DFT results

| Compound | Space group | System | experimental value | Theory | Remark | Calculated electronic band gap [eV] |
|---|---|---|---|---|---|---|
| Sr₃Ca₃SeTeS₄ | P1 | 1 + 1 superlattice | - | PBEsol | - | 1.85 |
| PuRh3B2 | P6/mmm | - | - | HISS | - | 0.00 |
| TaPd₂Ni | I4/mmm | - | - | BEEF-vdW | - | 0.00 |
| TiGeO₄ | I4₁/amd | - | - | HSE06 | - | 4.38 |
| Sc₂GaS | P6₃/mmc | - | - | HSE06 | - | 0.00 |
| SnTe₂ | P6₃mc | - | - | SOGGA | - | 0.00 |
| ordered Mg₀.₅Zn₀.₅S | P3m1 | 2 + 2 superlattice | - | HSE06 | - | 3.67 |
| EuLiTeH | P4/nmm | - | - | HSE06 | - | 1.12 |
| A15 V₃Ga | Pm3̄n | - | band gap 0 eV (β, Cr3Si type, a metal, no gap) | MS-B86bl | - | 0.00 |
| CaRu₂Ni₃ | P6/mmm | - | - | PBEsol+DMFT | - | 0.00 |
| Ag₂AlGaS₄ | I4̄ | 1 + 1 superlattice | - | HSE06 | - | 2.73 |
| Ti2GaC | R3m | - | - | PBEsol | - | 0.00 |
| MgCo₂Zn₃Sn₂ | P3m1 | - | - | PBEsol | - | 0.00 |
| MgZnC | P3m1 | 3 + 3 superlattice | - | GW (G₀W₀@HSE06) | - | 1.18 |
| NaCuClI | P3m1 | - | - | B1WC | - | 2.82 |
| CdTiO₃ | R3c | - | CdTiO3 (Pnma): band gap 2.8 eV (powder, diffuse reflectance) | BEEF-vdW | - | 2.54 |
| NaAgCdSeS | P3m1 | 1 + 1 superlattice | - | CAM-B3LYP | - | 3.14 |
| Mg2LaSmCu4 | P-3m1 | 2 + 2 superlattice | - | HISS | - | 0.00 |
| ordered Mg₀.₅Cd₀.₅At₂ | P222₁ | 2 + 2 superlattice | - | DSH | - | 3.81 |
| Ca₂MgBeSb₂H₂ | P3m1 | 3 + 3 superlattice | - | CAM-B3LYP | doubtful: the k-mesh, or the interpolation on it, may be too coarse | 4.02 |
| RbCs₂Cu₃P₂ | R3̄m | - | - | HSE06 | - | 2.06 |
| LaYMnRh2 | Pmmm | 1 + 1 superlattice | - | PBEsol+DMFT | - | 0.00 |
| Ir₃SiGe | P2/c | 2 + 2 superlattice | - | r2SCAN-L | - | 0.00 |
| TaMoV₂C₂ | Pm | - | - | PBEsol | - | 0.00 |